r2SCAN run on orthorhombic ordered MoGe0.5Si1.5 (space group Pmm2, #25), in the unit cell of Ti2GeSi3 finished: theoretical Eg = 0.00 eV
r2SCAN run on cubic AgCr4NiS8 (space group F-43m, #216), in the unit cell of AgCr4NiSe8 (remark: doubtful: the run may have ended in a false, metastable or unconverged electronic or spin state; without LO-TO splitting) finished: maximum zone-center phonon frequency (no LO-TO splitting) = 350 1/cm
optB86b-vdW run on tetragonal ScZr2 (space group I4/mmm, #139) finished: theoretical Eg = 0.00 eV
rVV10 run on monoclinic Zr2PbGeS6Se2 (space group Cm, #8), under 4.5 GPa finished: mean atomic volume = 21.7 Å3/atom
PBEsol run on CuSnBi (space group P63mc) finished: lowest optical phonon frequency at Γ (imaginary shown as negative) = 36.62 1/cm
r2SCAN run on tetragonal CoPt8 (space group I4/mmm, #139), under 5 GPa finished: theoretical Eg = 0.00 eV
PBEsol run on Sr2OI2 (space group Ibam) (remark: without LO-TO splitting) finished: maximum zone-center phonon frequency (no LO-TO splitting) = 449 1/cm
WC run on kotulskite (PdTe) (space group P63/mmc), +1% biaxial strain in the (0001) plane finished: theoretical Eg = 0.00 eV; vs experimental value: unstrained PdTe (P63/mmc): band gap 0 eV (a metal, no gap)
PET-OMAD-S (machine-learned potential) run on tetragonal CuNb2Sb3 (space group P-4m2, #115) finished: bulk modulus = 126 GPa
HSE06 run on tetragonal NbCoGa2 (space group P4/mmm, #123) finished: mean atomic volume = 14.2 Å3/atom
HSE06 run on tetragonal Fr2BaCl4 (space group I4/mmm, #139) finished: theoretical Eg^dir = 5.625 eV
HSE06 run on YPdAuAg (space group F222) finished: theoretical Eg = 0.00 eV
r2SCAN run on BaMg2O3 (space group Immm) finished: bulk modulus = 119 GPa
LDA run on cubic MgNiCuZn (space group F-43m, #216), under 7.5 GPa finished: mean density of states in a window of roughly ±0.2 eV centred on EF = 0.376 states/eV per atom, avg. Fermi velocity vF = 8.433 10⁵ m/s
PBEsol run on Mg3Cu2In (space group P4/mmm), on the lattice of Mg3Pd2In finished: ρ0 × λ (∥ c) = 11.14 10⁻¹⁶ Ω m²
PBEsol run on monoclinic Cs2KAg3C6 (space group C2/m, #12) (remark: doubtful: it relaxed to a cell whose proportions differ from the given one's by over 8%) finished: average electron effective mass = 0.49 m_e
HSE06 run on monoclinic Sn4CdPbS2Te4 (space group Cm, #8) finished: theoretical Eg = 0.50 eV
PBEsol run on MnGaSn (space group I4mm), +0.5% biaxial strain in the (001) plane finished: mean density of states in a window of roughly ±0.4 eV centred on EF = 0.654 states/eV per atom, maximum zone-centre phonon frequency ω_max of the modelled cell = 209.8 1/cm, largest local magnetic moment (spin contribution) = 2.596 μB, elastic strain energy = 0.333 meV per atom, mean in-plane normal stress in the tension-positive convention = 0.662 GPa
PBEsol run on Hf2Ta3NbC6 (space group P-3m1) finished: mean density of states in a window of roughly ±0.4 eV centred on EF = 0.288 states/eV per atom, shear modulus (VRH average) = 218.4 GPa, Hill Young's modulus EH = 530.0 GPa, elastic tensor component C11 = 584.4 GPa, elastic tensor component C12 = 153.6 GPa, elastic tensor component C13 = 185.7 GPa
TM run on δ-Pd2Al3, under 3 GPa finished: mean density of states in a window of roughly ±0.2 eV centred on EF = 0.234 states/eV per atom
vdW-DF3-opt1 run on Li2TlI3 (space group P-4m2), at 3 GPa finished: mean atomic volume = 29.3 Å3/atom
LDA run on 1T-VSe2, ε_[0001] = +2%, uniaxial finished: theoretical Eg = 0.00 eV
PET-OMAD-S (machine-learned potential) run on hexagonal RuB (space group P63/mmc, #194) finished: mean atomic volume = 10.0 Å3/atom
optB86b-vdW run on herzenbergite (SnS) finished: theoretical Eg^dir = 1.250 eV; vs experimental value: smallest direct gap 1.39 eV (alpha-SnS, orthorhombic Pnma, single crystal, 27 K, spectroscopic ellipsometry)
MACE-MPA-0 (machine-learned potential) run on tetragonal CsNaSe (space group P4/nmm, #129) finished: mean atomic volume = 34.4 Å3/atom; vs experimental value: volume 33.56 Å³/atom (diffraction)
LDA run on orthorhombic CoPdCu (space group Imm2, #44) finished: mean atomic volume = 11.9 Å3/atom
r²SCAN+D3(BJ) run on triclinic HfZrTiSSe5 (space group P1, #1) finished: mean atomic volume = 23.8 Å3/atom
optB88-vdW run on rhombohedral ordered In0.75Al0.25N (space group R3m, #160) (remark: doubtful: the gap is so narrow that the bands may be crossed or inverted) finished: theoretical Eg = 0.14 eV
SevenNet-0+D3(BJ) (machine-learned potential) run on rhombohedral TiSnPtS6 (space group R3, #146), +1.2% (0001) biaxial strain (remark: doubtful: it relaxed to a cell whose proportions differ from the given one's by over 8%) finished: elastic strain energy = 1.948 meV per atom, mean in-plane normal stress in the tension-positive convention = 1.359 GPa
r²SCAN+SOC run on trigonal Hf2CN4 (space group P-3m1, #164) finished: theoretical Eg^dir = 3.059 eV
HSE06 run on tetragonal ordered Ge0.2Si0.8C (space group I-4, #82) finished: theoretical Eg^dir = 2.995 eV
MACE-MPA-0 (machine-learned potential) run on Mg2ScPd2 (space group C2/m) (remark: without LO-TO splitting) finished: maximum zone-center phonon frequency (no LO-TO splitting) = 247 1/cm